r2SCAN gives Sn2Ba3 in P4_32_12 a net magnetic moment μ of 0.00 Bohr magnetons per atom.

r2SCAN gives SrB2O4 in Pbcn a net magnetic moment μ of 0.00 Bohr magnetons per atom.

r2SCAN gives ThRu2Si2 in I4/mmm a net magnetic moment μ of 0.00 Bohr magnetons per atom.

HSE06+D3 gives 15R-ZnS a net magnetic moment μ of 0.00 Bohr magnetons per atom.

r2SCAN predicts that Heusler FeCo2Ge in Fm-3m has a net magnetic moment μ of 1.50 Bohr magnetons per atom. Measurements on FeCo2Ge (Fm-3m) find a saturation moment per atom of 1.498 μB (polycrystal, saturation magnetization).

r2SCAN+U gives Fe3Sr4O10 in I4/mmm (remark: the magnetic order is undecided) a net magnetic moment μ of 0.71 Bohr magnetons per atom.

r2SCAN+rVV10 predicts that Ni3Ca2O8 in C2/m has a net magnetic moment μ of 0.00 Bohr magnetons per atom.

r2SCAN predicts that C4H4N8 in P21/c has a net magnetic moment μ of 0.00 Bohr magnetons per atom.